Compound & Symmetry & Case & Method & Remark & Volume [Å³/atom] & measured \\
\hline
ThSi2-type yttrium disilicide & I4$_1$/amd & +1% (110) biaxial strain & SevenNet-l3i5 (machine-learned potential) & - & 20 & unstrained YSi2 (P6/mmm): volume 17.53 Å³/atom (diffraction) \\
orthorhombic Si$_2$CGe & Pmc2$_1$ & -1.5% (100) biaxial strain & DFT-r2SCAN & - & 15 & - \\
X2-scandium monosilicate & C2/c & +1.5% (001) biaxial strain & rigid-ion Morse (force field) & - & 12 & - \\
monoclinic FeCoPtNi & P2/m & - & PET-OMat-S (machine-learned potential) & - & 12 & - \\
orthorhombic Ti$_6$W$_5$Al & Immm & - & DFT-r2SCAN & - & 16 & - \\
rhombohedral lanthanum iron oxide & - & +1% [11$\bar{2}$0] uniaxial strain & DFT-r2SCAN & - & 12 & unstrained LaFeO3 (Pnma): volume 12.14 Å³/atom (275 K, diffraction) \\
monoclinic Al$_3$In$_2$N$_2$Sb$_3$ & Cm & - & DFT-r2SCAN & - & 23 & - \\
cubic Rb$_3$CrTe$_4$ & I$\bar{4}$3m & -0.5% (001) biaxial strain & DFT-PBEsol & - & 39 & - \\
rhombohedral cobalt metastannate & R$\bar{3}$ & -1% [0001] uniaxial strain & DFT-r2SCAN & - & 11 & - \\
monoclinic MnAu$_6$Zn & C2/m & - & MACE-MPA-0 (machine-learned potential) & - & 17 & - \\
tetragonal MgZr$_2$Pt$_9$ & P4/mmm & - & DFT-r2SCAN & - & 16 & - \\
chalcopyrite magnesium silicon diphosphide & - & - & rSCAN & - & 21 & volume 20.65 Å³/atom (diffraction) \\
tetragonal PuIn$_3$ & P4/mmm & +1.6% (001) biaxial strain & PET-OMat-S (machine-learned potential) & not the ground state & 26 & - \\
rhombohedral PdCu & R$\bar{3}$m & external pressure of 9 GPa & BLYP & - & 14 & PdCu (Pm-3m) at ambient pressure: volume 13.34 Å³/atom (diffraction) \\
monoclinic CoVRhSe$_4$ & Cm & - & PET-OMat-S (machine-learned potential) & - & 17 & - \\
rhombohedral Mg$_3$Hg$_4$Se$_2$Te$_5$ & R3m & -0.8% [0001] uniaxial strain & PET-OMat-S (machine-learned potential) & - & 34 & - \\
ZrPtNi3Pd & Cm & Cm order with 42% unlike pairs & EAM (force field) & - & 14 & - \\
rhombohedral PbSn$_4$Se$_5$ & R$\bar{3}$m & - & DFT-PBEsol & - & 27 & - \\
monoclinic Cu$_4$ZnHgSn$_2$Se$_6$Te$_2$ & Cm & - & DFT-PBEsol & - & 25 & - \\
hexagonal niobium(II) sulfide & P$\bar{6}$m2 & +0.75% [1$\bar{1}$00] uniaxial strain & HISS & - & 15 & unstrained NbS (P-6m2): volume 15.55 Å³/atom (diffraction) \\
HfW2Se8 & P-3m1 & - & PET-OMAD-S+D3(BJ) (machine-learned potential) & - & 26 & - \\
tetragonal Gd$_3$TiO & P$\bar{4}$m2 & - & SevenNet-0 (machine-learned potential) & - & 24 & - \\
triclinic Cs$_2$H$_2$SSe & P$\bar{1}$ & ordered, space group P$\bar{1}$, 0% unlike pairs & DFT-PBEsol & doubtful: a label or description may not fit the structure that was computed & 31 & - \\
L12 TmIn$_3$ & - & - & DFT-PBEsol & - & 24 & volume 23.53 Å³/atom (diffraction) \\
hexagonal La$_6$InGa & P$\bar{6}$m2 & external pressure of 2 GPa & PET-MAD-S 1.6 (machine-learned potential) & - & 30 & - \\
tetragonal Nd$_2$InGa & P4/mmm & - & DFT-r2SCAN & - & 28 & - \\
rhombohedral LaCuAl$_4$Ge$_2$ & R$\bar{3}$m & - & DFT-r2SCAN & - & 20 & - \\
orthorhombic CaNi$_2$O$_3$ & Immm & - & PET-OMat-S (machine-learned potential) & - & 11 & - \\
tetragonal SnPb$_3$SSe$_3$ & I4mm & - & DFT-PBEsol & - & 27 & - \\
trigonal PtAgF$_6$ & P$\bar{3}$1c & - & SevenNet-l3i5 (machine-learned potential) & - & 15 & - \\
Hf2Mo & C2/m & - & SevenNet-l3i5 (machine-learned potential) & doubtful: it relaxed to a cell whose proportions differ from the given one's by over 8% & 20 & - \\
trigonal CdZnS$_2$ & P3m1 & +1% (0001) biaxial strain & DFT-PBEsol & - & 22 & - \\